Simulation summary

formula  space group  case  theory  remark  result  observed
Na1 O2 Sb1  C2/c  -  vdW-DF-cx  -  electron band mass 0.42 m0  -
TeSe  P4/mmm  -  DFT (PBEsol)  -  formation energy per atom 0.1 eV per atom  -
Sc2TaNbRu4Si4  Pm  -  PW91  -  DOS within ~0.4 eV of EF 0.554 states/eV per atom  -
β-Si₃N₄  -  Sb_Si defect, sublattice concentration 1/12  mBJ  -  theoretical largest spacing between adjacent energy levels near the Fermi level 2.462 eV; theoretical E_LUMO − E_HOMO 0.000 eV  undoped Si3N4 (amorphous): band gap = 5.0 eV (approximate value)
Fe1 Zr2 (101)  I4/mcm  8.3 Å thick film  DFT (PBEsol)  -  workfunction 3.8 eV  -
Al5 As3 P2 (112̄0)  R3m  4.0 Å thick film  hybrid DFT (HSE06)  -  theoretical electronic band gap 2.8 eV  -
Hf1 O8 Ta2 Zr1  I4̄  -  MACE-MPA-0 (machine-learned potential)  -  volume per atom 11 A^3/atom  -
As1 In3 P2  I4̄m2  -  DFT (PBE)  -  unit cell dimension a 4.260 angstrom; lattice constant c 18.04 angstrom; crystal density 4.883 g/cm³; average nearest-neighbor distance 2.597 angstrom; smallest interatomic separation 2.587 angstrom  -
Mg2 Mn1 Se3  C2/m  Sb_Se defect (site 2 of 2), sublattice concentration 1/18  DFT (PBEsol)  -  unit cell dimension a 6.631 angstrom; b-axis length 11.51 angstrom; lattice constant c 3.850 angstrom; average distance from the dopant site to its 6 nearest neighbors 2.784 angstrom; change in cell volume per atom 0.938 %  -
Mg1 N2 Sn1 (112̄0)  P3m1  3.5 Å thick film  HSE03  -  theoretical Eg (direct) 2.185 eV  bulk Mg1 N2 Sn1 (alloy, Fm-3m): band gap = 2.3 eV
Al2 S1 Se1  P6̄m2  neutral V_S defect, 32-atom supercell  rev-vdW-DF2  -  theoretical largest spacing between adjacent energy levels near the Fermi level 0.767 eV; theoretical E_LUMO − E_HOMO 0.767 eV  -
Sc2InN3  P21/m  -  r²SCAN+D3(BJ)-ATM  doubtful: it includes the strain energy of another functional's geometry  formation energy per atom -1.5 eV per atom  -